DFT results

Within r2SCAN meta-GGA, neutral antisite Y on the In sublattice (Y_In) in InPd4Sc2Y (space group R-3m, rhombohedral) (32-atom host supercell, chemical potentials taken from the elemental phases) is found to have a defect formation enthalpy ΔHf of 0.17 eV.
Within HSE06 hybrid DFT, a (110) slab of CuMg3Sc4 (space group P4/mmm, tetragonal) (9.2 Å slab) (remark: doubtful: it includes the strain energy of another functional's geometry) is found to have a γ_surf of 1.20 J/m^2.
F3InO3Tl2W (space group R3, rhombohedral) was studied in rSCAN (remark: doubtful: it includes the strain energy of another functional's geometry), where its E_form equals -2.04 eV per atom.
Within HISS, BaF6V2 (space group P-31m, trigonal) (remark: not the ground state) is found to have a net spin moment of 0.67 μB/atom.
Cr substituting for Fe in MnFe3 (space group P63/mmc) (1 in 18) was studied in DFT (PBEsol), where its unit-cell edge length a equals 4.882 Å, its c-axis lattice parameter equals 3.876 Å, its avg. dopant–NN distance (12 neighbors) equals 2.430 Å and its relative change in volume per atom equals -0.016 %.
Within DFT (PBEsol), a (001) slab of As2BaIr (space group Cmcm, orthorhombic) (11.3 Å slab) is found to have a work function of 3.40 eV.
Within HISS, a (100) slab of BiLaY (space group P4/nmm, tetragonal) (9.2 Å slab) is found to have a computed energy band gap of 0.00 eV.
Within DFT (PBEsol), a (101) slab of Hf4NiSi (space group P4/mcc, tetragonal) (6.0 Å slab) is found to have an average DOS within approximately ±0.2 eV of the Fermi level of 1.082 states/eV per atom.
Within DFT-LDA, Al7CaCu2Y2 (space group C2/m, monoclinic) is found to have an average DOS within approximately ±0.4 eV of the Fermi level of 0.410 states/eV per atom.
A P dopant on a N site (P_N) (site 4 of 4) in AlGa3In2N6 (space group R3, rhombohedral) (site fraction 1/12) was studied in DFT (PBEsol), where its energy of substitution equals 1.41 eV.
Within r²SCAN+SOC, a (100) slab of HfNb2Sn2Zr (space group I4mm, tetragonal) (4.0 Å slab) is found to have a work function of 4.05 eV.
An In dopant on a Sc site (In_Sc) in rhombohedral CuO2Sc (14.3% In substitution) was studied in BEEF-vdW, where its computed largest spacing between adjacent energy levels near the Fermi level equals 2.094 eV and its computed occupied-unoccupied gap equals 2.094 eV. Measurements on undoped CuO2Sc (3-layer polytype, R-3m) find an optical gap of 3.88 eV (powder, UV-vis absorption spectra).
A (311) slab of GaSc3 (space group Pm-3m, cubic) (7.8 Å slab) was studied in r2SCAN meta-GGA, where its average nearest-neighbour interatomic distance equals 2.856 Å, its separation of the film's two opposite outermost atomic planes equals 6.590 Å and its shortest interatomic distance d_min equals 2.721 Å.
A neutral Y vacancy in YAu2GaAl (space group P4/nmm) (30-atom cell) was studied in HSE06 hybrid DFT, where its average DOS within approximately ±0.4 eV of the Fermi level equals 0.362 states/eV per atom.
Within r2SCAN meta-GGA, NiRh2Ta (space group I4/mmm, tetragonal) is found to have a unit-cell edge length a of 3.905 Å and a c-axis lattice parameter of 7.286 Å.
Within r²SCAN+rVV10, Cu2MoSe4 (space group I-42m, tetragonal) is found to have a unit-cell edge length a of 5.502 Å, a c-axis lattice parameter of 10.73 Å, a ρ of 5.510 g/cm3, an average nearest-neighbour interatomic distance of 2.374 Å and an average layer-to-layer distance of 5.366 Å.
Br2Cl2Mo (space group C2/m, monoclinic) was studied in optB86b-vdW, where its average DOS within approximately ±0.4 eV of the Fermi level equals 0.503 states/eV per atom, its spin polarization around the Fermi energy equals 29.47 % and its largest on-site spin moment equals 0.605 μ_B.
A neutral Fe-on-Ni antisite in MoFeRhNi (space group I-4m2) (36-atom cell) was studied in r2SCAN meta-GGA (remark: doubtful), where its average DOS within approximately ±0.4 eV of the Fermi level equals 0.668 states/eV per atom, its spin polarization around the Fermi energy equals -21.96 %, its net μ_spin per cell equals 25.08 μ_B and its largest on-site spin moment equals 2.883 μ_B.
Within r2SCAN meta-GGA, Al6BP7 (space group R3m, rhombohedral) is found to have a unit-cell edge length a of 3.790 Å and a c-axis lattice parameter of 65.40 Å.
Within r2SCAN meta-GGA, K4InBr5 (space group I4/m) is found to have an orientationally averaged effective hole mass (harmonic average) of 0.782 m_e.
Within HSE06 hybrid DFT, C40 CrSi2 (space group P6222) is found to have a computed largest spacing between adjacent energy levels near the Fermi level of 1.411 eV and a computed occupied-unoccupied gap of 1.411 eV. When it is measured, the band gap is 0.35 eV (C40, thermal gap, resistivity and Hall effect).
A Ge dopant on a Si site (Ge_Si) in high-pressure clinoenstatite (magnesium metasilicate) (space group C2/c, monoclinic) (site fraction 1/12) was studied in DFT (PBEsol) (remark: doubtful: the cell isn't fully relaxed), where its energy of substitution equals 3.42 eV.
S3Te5W4 (space group Cm, monoclinic) was studied in optPBE-vdW (remark: doubtful), where its electron effective mass equals 0.47 m_e.
Rh substituting for Zr in ZrTiSe4 (space group P2/m) (1 in 4) was studied in HSE06+D3(BJ), where its average DOS within approximately ±0.4 eV of the Fermi level equals 0.186 states/eV per atom.
Within PET-OMAD-S (machine-learned potential), neutral antisite Pb on the Se sublattice (Pb_Se) in Pb7S5Se2 (space group I4/mmm, tetragonal) (28-atom host supercell, chemical potentials taken from the elemental phases) is found to have a defect formation enthalpy ΔHf of 1.88 eV.
Within PET-MAD-S 1.6+D3(BJ) (machine-learned potential), FrICl2 (space group R-3m) is found to have an atomic volume of 34.4 Å³ per atom.
Within MACE-MPA-0 (machine-learned potential), Co2Ni2Sn6Y (space group Fmm2, orthorhombic) is found to have an E_form of -0.28 eV per atom.
Within mBEEF, Se substituting for S in 3R β-CuCNS (space group R3m) (1 in 8) (remark: doubtful: it includes the strain energy of another functional's geometry) is found to have an energy of substitution of 0.51 eV.
Within r2SCAN meta-GGA, BaRh6SrZn4 (space group P6/mmm, hexagonal) is found to have an average DOS within approximately ±0.4 eV of the Fermi level of 0.992 states/eV per atom, a Hill shear modulus of 50.41 GPa, a Hill Young's modulus EH of 133.0 GPa, a C11 of 174.2 GPa, a C12 of 91.25 GPa and a C13 of 88.75 GPa.
Within HSE06 hybrid DFT, In3Mg2Pd2 (space group C2/m, monoclinic) is found to have an average DOS within approximately ±0.2 eV of the Fermi level of 0.240 states/eV per atom.
A neutral In vacancy (V_In) (next to 2 Al and 10 In) in AlIn7 (space group Fm-3m, cubic) (32-site supercell) was studied in MS1 (remark: doubtful), where its average DOS within approximately ±0.4 eV of the Fermi level equals 0.535 states/eV per atom.
A thin (11-20)-oriented layer of AuNiSbSn (thickness ≈ 10 Å, indices referred to the ordered cell, Pb substituted for the outermost Sn) was studied in HSE06 hybrid DFT, where its average DOS within approximately ±0.2 eV of the Fermi level equals 0.367 states/eV per atom.